DFT results

Crystal; Space group; System; Method; Remark; VBM depth below vacuum [eV]; lab value
(11-20)-oriented 2H-gallium antimonide surface; -; d_slab = 6.5 Å; revPBE+D3(BJ); -; 4.83; GaSb (F-43m): ionisation energy 4.76 eV
boron nitride; P-6m2; isolated sheet, 1-layer; PBEsol; -; 5.91; -
(1 0 0)-oriented FeTeSe surface; Pmn21; d_slab = 9.4 Å; MS2; doubtful; 5.12; -
(0 0 1)-oriented hafnium titanate surface; P21; d_slab = 5.0 Å; PBE; -; 4.65; -
alpha-molybdenum(VI) oxide; -; isolated sheet, thickness of 2 layers; r²SCAN+rVV10; -; 8.83; MoO3 (Pnma): ionisation energy 9.5 eV
GaTeCl; Pnnm; isolated sheet, 1-layer; SCAN; -; 6.82; -
(0 0 1)-oriented GeSiO4 surface; P-421m; d_slab = 11.2 Å; HSE06; -; 7.73; -
hafnia; -; thin film exposing the (100) face, ca. 8 Å thick, outermost oxygen exchanged for sulfur; optB88-vdW; -; 6.81; -
SiSn; P-6m2; (0001) surface, 20.9 Å film, hydrogen-capped; HSE06@PBE; -; 4.55; -
CdS; -; (11-20) film, about 8 Å thick; PBE; -; 6.13; -
(11-20)-oriented GaAlP2 surface; P3m1; d_slab = 3.9 Å; HSE06@PBE; -; 6.38; -
(1 1 1)-oriented cuprite copper(I) oxide surface; -; d_slab = 5.0 Å; PBE+U; -; 5.34; ionisation energy 5.78 eV ((111) face, 90 K, 6 eV laser photoemission)